Calculated properties

Task: estimate the r²SCAN+D3(BJ) result for F<sub>6</sub>Ge<sub>4</sub>S in R3, No. 146 (at 3 gigapascals).
Answer: cell volume per atom 15.6 Å³ per atom

Q: What does r²SCAN+rVV10 give for GaSe in C2/m, No. 12?
A: The cell volume per atom is 24.9 Å³ per atom.
As measured, GaSe (P63/mmc) has a volume of 24.13 Å³/atom (diffraction).

Task: estimate the DFT-r2SCAN result for Al<sub>5</sub>As<sub>3</sub>In<sub>2</sub>Sb<sub>4</sub> in R3m, No. 160.
Answer: cell volume per atom 28.2 Å³ per atom

Task: estimate the r²SCAN+D3(BJ)-ATM+SOC result for alpha-B<sub>2</sub>Mo.
Answer: cell volume per atom 8.7 Å³ per atom
Measurements on it find a volume of 8.36 Å³/atom (diffraction).

Q: What does PET-MAD-S 1.6+D3(BJ) (machine-learned potential) give for BiLaLi<sub>2</sub>S<sub>4</sub> in P2/m, No. 10?
A: The cell volume per atom is 21.7 Å³ per atom.

Q: What does DFT-HSE06 give for I<sub>3</sub>Rb<sub>2</sub>Tl in Immm, No. 71 ((001) in-plane biaxial strain of +1.5%)?
A: The cell volume per atom is 50.1 Å³ per atom.

Task: estimate the DFT-PBEsol result for GeMgO<sub>4</sub>Zn in Imma, No. 74.
Answer: cell volume per atom 10.3 Å³ per atom

Q: What does DFT-PBEsol give for C<sub>2</sub>HfSi in P3m1, No. 156?
A: The cell volume per atom is 13.0 Å³ per atom.

Task: estimate the DFT-r2SCAN result for InN<sub>2</sub>Sc in P2/m, No. 10.
Answer: cell volume per atom 12.1 Å³ per atom

Task: estimate the DFT-PBEsol result for PdSi<sub>2</sub>Ta<sub>2</sub> in Immm, No. 71.
Answer: cell volume per atom 14.9 Å³ per atom

Task: estimate the DFT-r2SCAN result for NbW in P2<sub>1</sub>/m, No. 11.
Answer: cell volume per atom 16.8 Å³ per atom

Task: estimate the Vashishta (force field) result for ZB InP ((110) in-plane biaxial strain of +2%).
Answer: cell volume per atom 25.9 Å³ per atom
Experimentally, unstrained InP (F-43m) has a volume of 25.03 Å³/atom (diffraction).

Q: What does PBEsol+D3(BJ) give for PSi in R-3m, No. 166 (at 1.5 gigapascals)?
A: The cell volume per atom is 18.2 Å³ per atom.
Measurements on PSi (Cmc21) at ambient pressure find a volume of 20.64 Å³/atom (293 K, diffraction).

Task: estimate the DFT-HSE06 result for RbInSe in P21/m.
Answer: cell volume per atom 33.9 Å³ per atom

Q: What does r²SCAN50 give for GdNaSe<sub>2</sub> in R-3m, No. 166?
A: The cell volume per atom is 26.0 Å³ per atom.

Task: estimate the DFT (LDA) result for Ru3Zn in I4/mmm.
Answer: cell volume per atom 13.1 Å³ per atom

Q: What does r²SCAN+SOC give for Ag<sub>5</sub>GaZr in P4/mmm, No. 123?
A: The cell volume per atom is 19.0 Å³ per atom.

Task: estimate the HSE06+D3(BJ) result for 3R-NbSe<sub>2</sub> in R3m, No. 160.
Answer: cell volume per atom 20.2 Å³ per atom
Measurements on it find a volume of 21.62 Å³/atom (diffraction).

Task: estimate the PET-OMat-S+D3(BJ) (machine-learned potential) result for B<sub>2</sub>GaIn<sub>3</sub>P<sub>6</sub> in P3m1, No. 156.
Answer: cell volume per atom 19.6 Å³ per atom

Q: What does rMS-RPBEl give for hexagonal NTa<sub>2</sub> in P-31m, No. 162?
A: The cell volume per atom is 13.3 Å³ per atom.

Q: What does BLYP give for Cd2HgZnTe4 in P3m1?
A: The cell volume per atom is 37.4 Å³ per atom.

Task: estimate the DFT-PBEsol result for monoclinic BaCO<sub>3</sub> in P2<sub>1</sub>/m, No. 11.
Answer: cell volume per atom 15.4 Å³ per atom
In experiments on BaCO3 (Pnma), the volume is 15.19 Å³/atom (diffraction).

Task: estimate the DFT-r2SCAN result for CuGeSr<sub>2</sub> in Amm2, No. 38.
Answer: cell volume per atom 28.7 Å³ per atom

Q: What does DFT-r2SCAN give for Bi<sub>3</sub>CdN in Pm-3m, No. 221?
A: The cell volume per atom is 24.6 Å³ per atom.